Crystal, Space group, System, Theory, Result, lab value
Ru2FeSn, Fm-3m, +1.2% biaxial strain in the (001) plane, DFT-PBEsol, "density of states within about 0.2 eV of the Fermi level 0.660 states/eV per atom; mean Fermi velocity 3.395 10⁵ m/s; spin polarisation near the Fermi level 55.07 %; largest spin moment on one atom 3.078 μB; energy relative to the unstrained cell 3.701 meV/atom; mean in-plane stress, positive in tension 3.574 GPa", "unstrained Ru2FeSn (Fm-3m): ordered moment 3.16 μB (for Fe, 15 K, neutron powder diffraction)"
PbGe, P63mc, under biaxial strain of +1.5% in the (11-20) plane, LDA (VWN), density of states within about 0.2 eV of the Fermi level 0.203 states/eV per atom; mean Fermi velocity 4.855 10⁵ m/s, -
Mo2N, R-3m, "+1.5% uniaxial strain along [0001], other dimensions held", DFT (LDA), density of states within about 0.2 eV of the Fermi level 0.567 states/eV per atom; mean Fermi velocity 4.064 10⁵ m/s, -
alpha-yttrium, -, -, DFT-PBE, "density of states within about 0.2 eV of the Fermi level 1.986 states/eV per atom; mean Fermi velocity 2.573 10⁵ m/s; Drude plasma energy (mean over directions) 3.941 eV; Drude plasma energy (in the basal plane) 3.290 eV; Drude plasma energy (along c) 4.994 eV; resistivity times mean free path, ρλ (mean over directions) 10.38 10⁻¹⁶ Ω m²", -